First-principles data

Compound & Symmetry & Case & Functional & Remark & Result & experiment \\
\hline
Ag2BiO3 & #34 & - & r2SCAN & - & lattice parameter a 6.043 Å; cell length b 6.300 Å; c-axis length 9.591 Å & a = 5.983, b = 6.324, c = 9.576 Å (diffraction, on the paper's own axes) \\
BiIn9Mg2 & #123 & - & r2SCAN & doubtful: the k-mesh, or the interpolation on it, may be too coarse & lattice parameter a 4.740 Å; c-axis length 13.73 Å & - \\
Ba6PtAu2Zn & R3 & - & r2SCAN & - & lattice parameter a 8.171 Å; c-axis length 22.06 Å & - \\
Zr5Pb3As & P63/mcm & Sb substituting for As, 1 in 4 & r2SCAN & - & lattice parameter a 8.791 Å; c-axis length 6.043 Å; mean dopant-site bond length (CN = 8) 2.883 Å; relative change in mean atomic volume 0.935 % & - \\
Ga3In3N8Sc2 & #156 & Cd(Ga) defect (site 1 of 3), 1 of 12 replaced & r2SCAN & - & lattice parameter a 3.414 Å; c-axis length 21.93 Å; mean dopant-site bond length (CN = 4) 2.225 Å; relative change in mean atomic volume 1.008 % & - \\
CdHg2SSe2 & #36 & - & HSE06 & - & lattice parameter a 12.90 Å; cell length b 7.444 Å; c-axis length 7.024 Å; density ρ 6.930 g/cm3; mean nearest-neighbour (NN) spacing 2.596 Å; minimum nearest-neighbour distance 2.553 Å & - \\
AlSiTe & #166 & - & r2SCAN+rVV10 & - & lattice parameter a 3.994 Å; c-axis length 35.34 Å; density ρ 3.728 g/cm3; mean nearest-neighbour (NN) spacing 2.498 Å; average spacing between adjacent layers 11.78 Å & - \\
C7Mo2Ti5 & #166 & Si(C) defect (site 4 of 4), doped with 14.3% silicon & r2SCAN & - & lattice parameter a 3.068 Å; c-axis length 56.79 Å; mean dopant-site bond length (CN = 6) 2.709 Å; relative change in mean atomic volume 8.273 % & - \\